NaVOF4·H2O (Pna21): calculated and measured properties

### Volume
| source | value | notes |
|---|---|---|
| r2SCAN | 11.44 Å³/atom | calculated |
| lab | 11.33 Å³/atom | 100 K, diffraction |